Simulation summary

Q: What does PBE0+SOC give for tetragonal copper cadmium germanium selenide?
A: The volume is 23 Å³/atom.

Task: estimate the PET-MAD-S 1.6 (machine-learned potential) result for KAgPCl6 [C2].
Answer: volume 28 Å³/atom

Q: What does GGA-PBEsol give for copper dialuminide [Immm]?
A: The volume is 14 Å³/atom.
Experiment gives CuAl2 (I4/mcm) a volume of 14.96 Å³/atom (diffraction).

Task: estimate the r²SCAN+D3(BJ) result for the platinum titanium niobium sulfide PtTiNb2S8 [P3m1].
Answer: volume 19 Å³/atom

Q: What does r²SCAN give for EuMnSbF [Pmmn] (pressurized to 1.5 GPa)?
A: The volume is 21 Å³/atom.
In experiments on EuMnSbF (P4/nmm) at ambient pressure, the volume is 21.93 Å³/atom (293 K, diffraction).

Task: estimate the r²SCAN result for rhombohedral lanthanum orthoferrite [R-3c] (pressurized to 2.5 GPa).
Answer: volume 12 Å³/atom
Experiment gives LaFeO3 (Pnma) at ambient pressure a volume of 12.11 Å³/atom (diffraction).

Task: estimate the rVV10 result for TiP2O6F2 [P-3m1].
Answer: volume 13 Å³/atom

Task: estimate the GGA-PBEsol result for delta-NbNi3 (under uniaxial strain of -1% in the [010] direction).
Answer: volume 12 Å³/atom
Experimentally, unstrained NbNi3 (Pmmn) has a volume of 12.32 Å³/atom (diffraction).

Task: estimate the LDA result for anti-NiAs-type niobium mononitride (under uniaxial strain of -1.6% in the [0001] direction).
Answer: volume 10 Å³/atom
Experimentally, unstrained NbN (P63/mmc) has a volume of 10.55 Å³/atom (diffraction).

Q: What does r²SCAN give for HfIr4Al3 [P4/mmm]?
A: The volume is 15 Å³/atom.

Q: What does GGA-PBEsol give for the scandium tungsten nitride ScWN3 [Pm]?
A: The volume is 13 Å³/atom.

Task: estimate the r²SCAN result for GaBNP [Pmc21] (under uniaxial strain of -3.6% in the [100] direction).
Answer: volume 12 Å³/atom

Task: estimate the LDA result for delafossite ScCuO2 [R-3m].
Answer: volume 12 Å³/atom
As measured, it has a volume of 12.75 Å³/atom (diffraction).

Q: What does PET-MAD-S 1.6 (machine-learned potential) give for BaHOAt [C2/m]?
A: The volume is 30 Å³/atom.

Q: What does HSE06 give for MoMnFeAl intermetallic [P4mm]?
A: The volume is 12 Å³/atom.

Q: What does MACE-MPA-0 (machine-learned potential) give for In4Bi [P-3m1] (-0.8% uniaxial strain along [1-100])?
A: The volume is 29 Å³/atom.

Task: estimate the PET-OMAD-S (machine-learned potential) result for 8H-ZnS [P63mc] (at 3 GPa).
Answer: volume 19 Å³/atom
In experiments on ZnS (8-layer polytype, P63mc) at ambient pressure, the volume is 19.71 Å³/atom (diffraction).

Q: What does HSE06+D3(BJ) give for SnPt3S4Se2Te2 [P1]?
A: The volume is 20 Å³/atom.

Q: What does GGA-PBEsol give for the barium iridium silicide BaIr2Si2 [I4/mmm]?
A: The volume is 20 Å³/atom.

Task: estimate the GGA-PBEsol result for Sc2Te3 [C2/c].
Answer: volume 29 Å³/atom
Experiment gives Sc2Te3 (Fddd) a volume of 29.41 Å³/atom (298 K, diffraction).

Task: estimate the r²SCAN result for the cesium indium tungsten oxide CsInW2O8 [P-3m1].
Answer: volume 20 Å³/atom

Task: estimate the PET-OMat-S (machine-learned potential) result for the yttrium scandium aluminum nitride YScAlN3 [P3m1] (under uniaxial strain of -2% in the [0001] direction).
Answer: volume 11 Å³/atom

Task: estimate the PET-OMat-S+D3(BJ) (machine-learned potential) result for Ga2S2BrI [Pmm2].
Answer: volume 25 Å³/atom

Q: What does WC give for the magnesium cadmium zinc selenide Mg3CdZn2Se6 [P3m1]?
A: The volume is 26 Å³/atom.

Task: estimate the Tersoff (force field) result for α-gallium(III) nitride (under uniaxial strain of -2.4% in the [1-100] direction).
Answer: volume 11 Å³/atom
As measured, unstrained GaN (P63mc) has a volume of 11.52 Å³/atom (diffraction).

Task: estimate the GGA-PBEsol result for LiAg2SO4F [P-42m].
Answer: volume 13 Å³/atom

Q: What does GGA-PBEsol give for Mg2SnSiAs4 [I-4]?
A: The volume is 25 Å³/atom.

Task: estimate the r²SCAN result for AuAl6Si2 [P-62m].
Answer: volume 17 Å³/atom

Task: estimate the r²SCAN+rVV10 result for CoNiTe4 [P2/m].
Answer: volume 23 Å³/atom

Task: estimate the rVV10 result for ZrTe [P4/nmm] (-2.4% biaxial strain in the (001) plane).
Answer: volume 26 Å³/atom
Experimentally, unstrained ZrTe (P-6m2) has a volume of 23.68 Å³/atom (diffraction).

Task: estimate the LDA result for Sc2Se3 [R-3].
Answer: volume 23 Å³/atom

Q: What does rVV10 give for the barium bismuth oxide BaBi2O4 [C2/m] (pressurized to 4.5 GPa)?
A: The volume is 18 Å³/atom.